Calculated properties

At the HSE06@PBE level, HfO<sub>6</sub>Sr<sub>2</sub>Zr in Amm2, No. 38 (Amm2 starting geometry) shows a calculated band gap of 5.49 eV.
At the r2SCAN level, BrF<sub>6</sub>K<sub>2</sub>Te in Fm-3m, No. 225 (pressurized to 3 GPa) shows a density of states within about 0.2 eV of the Fermi level of 0.326 states/eV per atom.
At the PBEsol level, NaAgIn2S4 in C2/m (at 1 GPa) shows a volume of 19.8 Å³ per atom.
According to revPBE, tetragonal BaTiO3 in P4mm has a mean electron effective mass of 0.62 electron masses. As measured, it has an electron mass of 6.5 m_e (n-type).
According to PBEsol, Ge<sub>2</sub>Ni<sub>3</sub>PdSi<sub>2</sub> in Pm, No. 6 (under uniaxial strain of +2% in the [001] direction) has a volume of 13.3 Å³ per atom.
At the PBE level, cotunnite-type CaH<sub>2</sub> shows a volume of 11.9 Å³ per atom. In the lab, it shows a volume of 12.25 Å³/atom (150 K, diffraction).
At the PBEsol level, 2H-CuGaO<sub>2</sub> in P6<sub>3</sub>/mmc, No. 194 (+3% isotropic strain within the (0001) plane) shows a calculated band gap of 0.78 eV. Experimentally, unstrained CuGaO2 (phase not stated) has an optical gap of 3.6 eV (direct absorption edge, at F and L points).
At the PBEsol level, MoNbW<sub>2</sub> in P2/m, No. 10 shows a volume of 16.0 Å³ per atom.
At the r2SCAN+rVV10 level, AsO<sub>4</sub>P in Pnma, No. 62 (-2.4% isotropic strain within the (001) plane) shows a lowest optical phonon at the zone centre (negative if imaginary) of 49.34 cm⁻¹.
At the SevenNet-l3i5 (machine-learned potential) level, HfMoN<sub>2</sub> in P-3m1, No. 164 (remark: without LO-TO splitting) shows a highest zone-center phonon frequency of 553 cm⁻¹.
At the PBE level, PbSe<sub>2</sub>Ta in P-6m2, No. 187 ([0001], [1-100] shear strain component = +2.25%) shows a mean distance to the nearest neighbour of 2.729 Å, a shortest distance from Se to its first shell of neighbours of 2.608 Å and a longest distance from Se to its first shell of neighbours of 2.610 Å.
At the PET-OMat-S (machine-learned potential) level, rock-salt CV shows a shear modulus (Hill average) of 215.1 GPa, a Young's modulus (Hill average) of 511.7 GPa, an elastic constant C11 of 595.5 GPa, an elastic constant C12 of 113.9 GPa, an elastic constant C44 of 199.6 GPa and a Poisson's ratio (Hill average) of 0.189. When CV (Fm-3m) is measured, the shear modulus is 157 GPa (298 K), the Young's modulus is 422 GPa and the Poisson's ratio is 0.22 (298 K).
At the revPBE level, Ba<sub>2</sub>MnO<sub>6</sub>Ta in P4/mmm, No. 123 shows a calculated band gap of 0.00 eV.
According to EAM (force field), CoCuFe<sub>2</sub> in Cmcm, No. 63 has an energy relative to the Pmmm order of 0.484 meV/atom.
At the PBE level, Zn5S4Se in R3m shows a hole mass (harmonic mean over directions) of 0.404 m_e.
According to HSE06, GaO<sub>3</sub>Sc in P6<sub>3</sub>/mmc, No. 194 (biaxially strained by +2.4% in the (11-20) plane, cell otherwise fixed) has a calculated smallest direct gap of 4.400 eV.
According to PET-OMat-S (machine-learned potential), CN<sub>4</sub>Ta<sub>2</sub>Zr<sub>3</sub> in Amm2, No. 38 has a volume of 12.0 Å³ per atom.
According to PBE+D3(BJ), tsumoite (BiTe) (biaxially strained by +1.6% in the (0001) plane, cell otherwise fixed) has an energy relative to the unstrained cell of 5.355 meV/atom and a mean in-plane stress, positive in tension of 1.488 GPa.
At the PBE+U level, Ag2CoGeO4 in Pc shows a net magnetic moment of 0.00 μB per atom.
At the PBE level, a sheet of InSe (+1% biaxial strain in its plane) shows a mean electron effective mass of 0.18 electron masses.
At the PBEsol level, Ge<sub>5</sub>Pb<sub>3</sub> in P3m1, No. 156 (same cell size and shape as Sn<sub>3</sub>Ge<sub>5</sub>) shows a density of states within about 0.2 eV of the Fermi level of 0.265 states/eV per atom.
At the PET-OMAD-S (machine-learned potential) level, As<sub>2</sub>GaIn<sub>2</sub>N in P3m1, No. 156 shows a lowest optical phonon at the zone centre (negative if imaginary) of 35.50 cm⁻¹.
According to SevenNet-0 (machine-learned potential), ZnTe in F-43m (+2.4% biaxial strain in the (001) plane) has a volume of 30.0 Å³ per atom. Experiment gives unstrained ZnTe (F-43m) a volume of 28.08 Å³/atom (diffraction).
At the PBE level, FeNdO<sub>3</sub> in Pm-3m, No. 221 (pressurized to 10 GPa) (remark: not the ground state) shows a density of states within about 0.2 eV of the Fermi level of 2.261 states/eV per atom, a spin polarisation near the Fermi level of 43.96 % and a largest spin moment on one atom of 3.038 μB. As measured, FeNdO3 (Pnma) at ambient pressure has an ordered moment of 4.57 μB (for Fe, 43 K).